Computed values

[GGA-PBE] V2MnGeP [P63/mmc]: cell length a = 3.845 angstrom, lattice parameter c = 10.64 angstrom
[LDA] Li2TaNbN4 [C2/m]: cell length a = 10.04 angstrom, cell length b = 3.053 angstrom, lattice parameter c = 5.287 angstrom, crystal density = 7.153 g/cm3, mean nearest-neighbour distance = 2.116 angstrom, angle β between the conventional lattice vectors a and c = 100.1 degrees
[GGA-PBEsol] cubic strontium fluoride: cell length a = 5.768 angstrom, crystal density = 4.349 g/cm3, mean nearest-neighbour distance = 2.497 angstrom [experiment: a = 5.8 Å, density 4.24 g/cm³ (theoretical full density)]
[PBE+D3(BJ)] WSnS4 [P-6m2], +1.2% biaxial strain in the (0001) plane: cell length a = 3.402 angstrom, lattice parameter c = 11.92 angstrom, crystal density = 5.987 g/cm3, mean nearest-neighbour distance = 2.513 angstrom, shortest S–neighbor distance in the first coordination shell = 2.468 angstrom, longest S bond length in the first coordination shell = 2.557 angstrom
[GGA-PBEsol] face-centered cubic rhenium: cell length a = 3.880 angstrom, crystal density = 21.18 g/cm3, mean nearest-neighbour distance = 2.743 angstrom [experiment: Re (hcp, P63/mmc): density 21 g/cm³ (293 K)]
[PBE+D3(BJ)] ZrTiS2Se2 [P-3m1]: cell length a = 3.545 angstrom, lattice parameter c = 11.55 angstrom, crystal density = 4.770 g/cm3, mean nearest-neighbour distance = 2.555 angstrom
[GGA-PBE] Ba2RuTaO6 [P4/mmm], +2% biaxial strain in the (001) plane: cell length a = 4.177 angstrom, lattice parameter c = 8.059 angstrom, crystal density = 7.707 g/cm3, mean nearest-neighbour distance = 2.187 angstrom, shortest Ru–neighbor distance in the first coordination shell = 2.073 angstrom, longest Ru bond length in the first coordination shell = 2.089 angstrom
[r²SCAN] YLuAl2O6 [P-3m1], +2.4% uniaxial strain along [0001]: cell length a = 3.384 angstrom, lattice parameter c = 11.71 angstrom, crystal density = 5.918 g/cm3, mean nearest-neighbour distance = 1.941 angstrom, shortest Al–neighbor distance in the first coordination shell = 1.838 angstrom, longest Al bond length in the first coordination shell = 1.954 angstrom
[GGA-PBE] AgGaTe2 [P-4m2], at 1 GPa: cell length a = 4.368 angstrom, lattice parameter c = 6.495 angstrom, crystal density = 5.800 g/cm3, mean nearest-neighbour distance = 2.704 angstrom, mean bond length between the Ga site and its 4 nearest neighbours = 2.686 angstrom [experiment: AgGaTe2 (chalcopyrite, I-42d) at ambient pressure: density 5.96 g/cm³]
[GGA-PBEsol] TiCoSi [P-62m], -1.5% uniaxial strain along [0001]: cell length a = 5.996 angstrom, lattice parameter c = 3.629 angstrom, crystal density = 5.946 g/cm3, mean nearest-neighbour distance = 2.394 angstrom, shortest Si–neighbor distance in the first coordination shell = 2.318 angstrom, longest Si bond length in the first coordination shell = 2.584 angstrom
[GGA-PBE] TbFe6Ga6 [Immm]: cell length a = 5.030 angstrom, cell length b = 8.518 angstrom, lattice parameter c = 8.661 angstrom
[PBE+D3(BJ)] 1T-niobium diselenide: cell length a = 3.427 angstrom, lattice parameter c = 6.107 angstrom, crystal density = 6.708 g/cm3, mean nearest-neighbour distance = 2.597 angstrom, shortest Nb–neighbor distance in the first coordination shell = 2.597 angstrom, longest Nb bond length in the first coordination shell = 2.597 angstrom [experiment: a = 3.53, c = 6.29 Å (1T); NbSe2 (P63/mmc): density 6.3 g/cm³]
[GGA-PBE] ScAsSe2Te, nanosheet: cell length a = 3.940 angstrom, mean nearest-neighbour distance = 2.738 angstrom, thickness between the outermost atoms = 6.439 angstrom
[GGA-PBE] Co3Cd2C [P4332]: cell length a = 6.690 angstrom
[GGA-PBEsol] MgZnTe2 [P3m1]: cell length a = 4.400 angstrom, lattice parameter c = 7.302 angstrom, crystal density = 4.677 g/cm3, mean nearest-neighbour distance = 2.672 angstrom, shortest Zn–neighbor distance in the first coordination shell = 2.635 angstrom, longest Zn bond length in the first coordination shell = 2.674 angstrom
[r²SCAN] TiCu3O4 [P2/m], at 1.5 GPa: cell length a = 5.411 angstrom, cell length b = 2.950 angstrom, lattice parameter c = 6.001 angstrom, crystal density = 5.530 g/cm3, mean nearest-neighbour distance = 1.865 angstrom
[PBE+D3(BJ)] W3MoS2Se6 [Pm], +1.5% uniaxial strain along [010]: cell length a = 5.605 angstrom, cell length b = 3.297 angstrom, lattice parameter c = 12.62 angstrom, crystal density = 8.436 g/cm3, mean nearest-neighbour distance = 2.468 angstrom, shortest W–neighbor distance in the first coordination shell = 2.393 angstrom
[rev-vdW-DF2] SnGeO2 [Cmc21]: cell length a = 4.704 angstrom, cell length b = 4.902 angstrom, lattice parameter c = 11.45 angstrom, crystal density = 5.617 g/cm3, mean nearest-neighbour distance = 1.984 angstrom, shortest Sn–neighbor distance in the first coordination shell = 2.150 angstrom
[r²SCAN] TaNb4VN6 [P-6], +2% uniaxial strain along [1-100]: cell length a = 5.247 angstrom, lattice parameter c = 5.716 angstrom, crystal density = 8.495 g/cm3, mean nearest-neighbour distance = 2.075 angstrom, shortest Nb–neighbor distance in the first coordination shell = 2.033 angstrom, longest Nb bond length in the first coordination shell = 2.161 angstrom
[GGA-PBEsol] Ag2Mg2CO [R3m]: cell length a = 3.212 angstrom, lattice parameter c = 29.93 angstrom, crystal density = 5.447 g/cm3, mean nearest-neighbour distance = 2.217 angstrom, shortest Mg–neighbor distance in the first coordination shell = 1.907 angstrom, longest Mg bond length in the first coordination shell = 2.255 angstrom
[PBE+U] Pb2NiMoO6 [I4/m]: cell length a = 5.631 angstrom, lattice parameter c = 8.102 angstrom
[r²SCAN] CaPd2As2 [I4/mmm], -3% biaxial strain in the (001) plane: cell length a = 4.176 angstrom, lattice parameter c = 10.58 angstrom, crystal density = 7.251 g/cm3, mean nearest-neighbour distance = 2.632 angstrom, shortest Ca–neighbor distance in the first coordination shell = 3.198 angstrom, longest Ca bond length in the first coordination shell = 3.370 angstrom [experiment: unstrained CaPd2As2 (I4/mmm): a = 4.299, c = 10.102 Å]
[GGA-PBE] FeCoB2 [Pmn21]: cell length a = 2.992 angstrom, cell length b = 5.314 angstrom, lattice parameter c = 3.960 angstrom, crystal density = 7.196 g/cm3, mean nearest-neighbour distance = 1.960 angstrom
[rev-vdW-DF2] SnGeTe2 [Pmn21], at 2 GPa: cell length a = 4.248 angstrom, cell length b = 11.71 angstrom, lattice parameter c = 4.521 angstrom, crystal density = 6.594 g/cm3, mean nearest-neighbour distance = 2.877 angstrom, shortest Ge–neighbor distance in the first coordination shell = 2.771 angstrom
[GGA-PBE] TiWO5 [Pmn21], -0.8% biaxial strain in the (001) plane: cell length a = 3.771 angstrom, cell length b = 3.908 angstrom, lattice parameter c = 12.74 angstrom, crystal density = 5.513 g/cm3, mean nearest-neighbour distance = 1.806 angstrom, shortest O–neighbor distance in the first coordination shell = 1.693 angstrom
[GGA-PBEsol] MgZnSSe [P3m1], +2.4% biaxial strain in the (0001) plane: cell length a = 4.098 angstrom, lattice parameter c = 6.366 angstrom, crystal density = 3.600 g/cm3, mean nearest-neighbour distance = 2.402 angstrom, shortest Se–neighbor distance in the first coordination shell = 2.487 angstrom, longest Se bond length in the first coordination shell = 2.600 angstrom
[PBE+U] Pb2MnB2O6 [P21/c]: cell length a = 5.643 angstrom, cell length b = 9.317 angstrom, lattice parameter c = 6.494 angstrom, angle β between the conventional lattice vectors a and c = 116.2 degrees
[GGA-PBEsol] Li2SrNb2O7 [Cmcm], -0.5% uniaxial strain along [010]: cell length a = 17.99 angstrom, cell length b = 5.557 angstrom, lattice parameter c = 5.580 angstrom, crystal density = 4.754 g/cm3, mean nearest-neighbour distance = 1.999 angstrom, shortest Nb–neighbor distance in the first coordination shell = 1.860 angstrom [experiment: Li2SrNb2O7 (Cmcm): a = 18.007, b = 5.598, c = 5.592 Å (diffraction, on the paper's own axes)]
[PBE+D3(BJ)] AuBSe2 [P3m1], -3% biaxial strain in the (0001) plane: cell length a = 2.969 angstrom, lattice parameter c = 9.452 angstrom, crystal density = 8.414 g/cm3, mean nearest-neighbour distance = 2.228 angstrom, shortest B–neighbor distance in the first coordination shell = 1.977 angstrom, longest B bond length in the first coordination shell = 1.991 angstrom
[GGA-PBE] MgCo6Ge3Si3 [P-6m2], at 1.5 GPa: cell length a = 4.985 angstrom, lattice parameter c = 7.534 angstrom, crystal density = 6.966 g/cm3, mean nearest-neighbour distance = 2.379 angstrom, shortest Mg–neighbor distance in the first coordination shell = 2.543 angstrom, longest Mg bond length in the first coordination shell = 2.543 angstrom
[GGA-PBE] CoRu3Si4 [Pm]: cell length a = 5.686 angstrom, cell length b = 2.959 angstrom, lattice parameter c = 6.288 angstrom, crystal density = 7.447 g/cm3, mean nearest-neighbour distance = 2.398 angstrom, angle β between the conventional lattice vectors a and c = 90.03 degrees
[GGA-PBEsol] CuNi3 [Pm-3m], at 8 GPa: cell length a = 3.446 angstrom, crystal density = 9.727 g/cm3, mean nearest-neighbour distance = 2.436 angstrom, shortest Ni–neighbor distance in the first coordination shell = 2.436 angstrom, longest Ni bond length in the first coordination shell = 2.436 angstrom, volume strain ε_V = -3.423 %